{"formula": "hexagonal AlCu", "sg": "No. 191", "case": "+2.4% uniaxial deformation along [1-100]", "xc": "DFT-PBEsol", "remark": "doubtful: the k-mesh, or the interpolation on it, may be too coarse; without LO-TO splitting", "highest phonon wavenumber at q = 0 (without LO–TO splitting) [cm⁻¹]": 358}
{"formula": "MgHfIrRh", "sg": "F-43m", "xc": "DFT (LDA)", "remark": "without LO-TO splitting", "highest phonon wavenumber at q = 0 (without LO–TO splitting) [cm⁻¹]": 312}
{"formula": "hexagonal Zr₂N₂Se", "sg": "No. 194", "case": "+1% biaxial (0001) strain at constant perpendicular cell length", "xc": "HISS", "remark": "without LO-TO splitting", "highest phonon wavenumber at q = 0 (without LO–TO splitting) [cm⁻¹]": 701}
{"formula": "cubic RhIr₇", "sg": "No. 225", "xc": "DFT (r2SCAN)", "remark": "without LO-TO splitting", "highest phonon wavenumber at q = 0 (without LO–TO splitting) [cm⁻¹]": 218}
{"formula": "monoclinic Ca₂La₄CoNi₃", "sg": "No. 8", "case": "under biaxial strain of +1% in the (001) plane", "xc": "PET-OMat-S (machine-learned potential)", "remark": "without LO-TO splitting", "highest phonon wavenumber at q = 0 (without LO–TO splitting) [cm⁻¹]": 157}
{"formula": "orthorhombic ordered Ta₀.₅Nb₀.₅P", "sg": "No. 25", "case": "under biaxial strain of -0.75% in the (010) plane", "xc": "DFT (r2SCAN)", "remark": "without LO-TO splitting", "highest phonon wavenumber at q = 0 (without LO–TO splitting) [cm⁻¹]": 407}
{"formula": "LuSc3O6", "sg": "R3", "xc": "DFT (r2SCAN)", "remark": "without LO-TO splitting", "highest phonon wavenumber at q = 0 (without LO–TO splitting) [cm⁻¹]": 644}
{"formula": "rhombohedral Be₂CdZn₂S₅", "sg": "No. 160", "xc": "SevenNet-l3i5 (machine-learned potential)", "remark": "without LO-TO splitting", "highest phonon wavenumber at q = 0 (without LO–TO splitting) [cm⁻¹]": 594}
{"formula": "pyrochlore Lu₂V₂O₇", "xc": "MACE-MPA-0 (machine-learned potential)", "remark": "without LO-TO splitting", "highest phonon wavenumber at q = 0 (without LO–TO splitting) [cm⁻¹]": 644}
{"formula": "monoclinic CsAgAlF₆", "sg": "No. 5", "case": "at the lattice parameters of RbAgAlF₆", "xc": "DFT (r2SCAN)", "remark": "without LO-TO splitting", "highest phonon wavenumber at q = 0 (without LO–TO splitting) [cm⁻¹]": 633}
{"formula": "rhombohedral In₇As₂Sb₅", "sg": "No. 160", "xc": "DFT (r2SCAN)", "remark": "without LO-TO splitting", "highest phonon wavenumber at q = 0 (without LO–TO splitting) [cm⁻¹]": 208}
{"formula": "orthorhombic Cd₂AlNO₂", "sg": "No. 36", "xc": "DFT (r2SCAN)", "remark": "without LO-TO splitting", "highest phonon wavenumber at q = 0 (without LO–TO splitting) [cm⁻¹]": 793}
{"formula": "Hg3ZnTe4", "sg": "Pm", "xc": "Stillinger-Weber (force field)", "remark": "without LO-TO splitting", "highest phonon wavenumber at q = 0 (without LO–TO splitting) [cm⁻¹]": 255}
{"formula": "trigonal TiNb₂Mo₂N₅", "sg": "No. 156", "xc": "PET-OMAD-S (machine-learned potential)", "remark": "without LO-TO splitting", "highest phonon wavenumber at q = 0 (without LO–TO splitting) [cm⁻¹]": 617}
{"formula": "BiSbO4", "sg": "I41/a", "xc": "HISS", "remark": "without LO-TO splitting", "highest phonon wavenumber at q = 0 (without LO–TO splitting) [cm⁻¹]": 778, "experiment": "BiSbO4 (C2/c): highest zone-centre phonon = 783 cm⁻¹ (powder, Raman)"}
{"formula": "rhombohedral Pb₂HgSn₂S₅", "sg": "No. 166", "xc": "DFT (r2SCAN)", "remark": "without LO-TO splitting", "highest phonon wavenumber at q = 0 (without LO–TO splitting) [cm⁻¹]": 239}